Crystal; Space group; System; Functional; Remark; Result; experimental value
orthorhombic SrCuO2 (001); -; 6.0 Å thick; DFT-PBE; -; "⟨dNN⟩ 2.042 Å; height difference between the highest and lowest nuclei in the film 4.008 Å; shortest nearest-neighbor distance 1.852 Å"; -
InAlPAs (11-20); R3m; 8.1 Å thick; DFT-PBEsol; -; "⟨dNN⟩ 2.430 Å; height difference between the highest and lowest nuclei in the film 7.090 Å; shortest nearest-neighbor distance 2.352 Å"; -
PbCaTi2O6; Pmm2; O-site F (site 2 of 4), doped with 16.7% fluorine; PBE+U; doubtful: the cell isn't fully relaxed; "net magnetic moment of the simulation cell (spin only) 1 Bohr magnetons; highest spin magnetic moment among all atomic sites 0.638 Bohr magnetons"; -
InGaAlAs3 (100); Imm2; 10.3 Å thick; PBEsol+D3; doubtful: it includes the strain energy of another functional's geometry; specific surface energy 0.84 J/m2; -
alpha-NaAlO2; R-3m; (11-20) surface, 5.7 Å film; optB86b-vdW; doubtful: it includes the strain energy of another functional's geometry; specific surface energy 1.53 J/m2; -
monoclinic Ga2S3; Cc; (010) surface, 6.4 Å film; HSE06@PBE; -; calculated band gap 3.10 eV; bulk Ga2S3 (Cc): band gap = 3.2 eV
C15 ScAl2; Fd-3m; -; DFT-PBE; -; density of states N(E) averaged over approximately EF ± 0.4 eV 0.552 states/eV per atom; -
L12-ordered Au3Ag; -; neutral Au antisite on the Ag site, supercell size: 32 atoms, chemical potential limit: Ag-rich; DFT-PBEsol; -; E_f 0.25 eV; -
Pt4O4SeS3; P3m1; sheet, 1 layer; DFT (LDA); doubtful: it includes the strain energy of another functional's geometry; enthalpy of formation -0.42 eV atom⁻¹; -
β-GaAlO3 (100); C2/m; 17.9 Å thick; DFT (r2SCAN); -; specific surface energy 0.63 J/m2; -
fluorite-type PtAl2 (111); Fm-3m; 13.6 Å thick; PW91; -; vacuum work function 4.20 eV; -
Sc3TiN4; Pm-3m; -; DFT-PBE; -; "highest zone-center phonon frequency of the computed cell 554.0 cm⁻¹; ΔE_mix vs. Fm-3m ScN and Fm-3m TiN 14.26 meV/atom"; -
VNbC2 (11-20); P-6m2; 6.1 Å thick; DFT (r2SCAN); -; vacuum work function 3.76 eV; -
CdZnS2 (11-20); R3m; 6.0 Å thick; HSE06@PBE; -; electron affinity χ 3.74 eV; -
GeSiC (010); C2/m; 6.9 Å thick; DFT (r2SCAN); -; density of states N(E) averaged over approximately EF ± 0.2 eV 0.234 states/eV per atom; -
rock-salt InTe; -; -; DFT-PBEsol; -; "length of lattice vector a 6.139 Å; ρ_calc 6.959 g/cm^3; ⟨dNN⟩ 3.070 Å; shortest nearest-neighbor distance 3.070 Å"; "a = 6.177 Å (298 K); InTe (tetragonal, I4/mcm): density = 6.29 g/cm³"
Ga6PSb5; P1; neutral vacancy on the Sb sublattice (site 3 of 5), 24 atoms/cell; DFT (LDA); -; "average outward displacement of the defect's nearest neighbors -0.354 Å; maximum displacement of a host atom from its unrelaxed position 0.753 Å"; -
Bi2TeSe (11-20); R-3m; 9.4 Å thick; DFT-PBEsol; -; specific surface energy 0.34 J/m2; -
WMoS3Te; P3m1; neutral vacancy on the S sublattice (site 1 of 3), 24 atoms/cell; hybrid DFT (HSE06); doubtful: the step to a band edge, which was taken from another method's bands, may not hold here; calculated ε(lowest unoccupied) − ε(highest occupied) 0.000 eV; -
TiSiN2O; Cc; (010) surface, 8.7 Å film; HSEsol; -; electron affinity χ 2.97 eV; -
Y2GaAlN4 (010); Cm; 5.2 Å thick; DFT-PBEsol; -; E_vac − E_VBM 3.73 eV; -
tetragonal FeTe; P4/nmm; neutral Te vacancy, 32-atom cell; rev-vdW-DF2; -; "average outward displacement of the defect's nearest neighbors 0.008 Å; maximum displacement of a host atom from its unrelaxed position 0.176 Å"; -
MoN (11-20); P63/mmc; 4.3 Å thick; DFT-PBE; -; vacuum work function 4.05 eV; MoN (phase not stated): work function = 5.33 eV (capacitor top electrode material)
TiGaAl; I-4m2; Sn substituting for Al (next to 8 Al and 4 Ti), 1 in 8; DFT-PBE; -; "length of lattice vector a 3.979 Å; unit cell dimension c 24.56 Å; mean distance between the dopant and its 12 nearest neighbours 2.864 Å; relative change in mean atomic volume 2.220 %"; -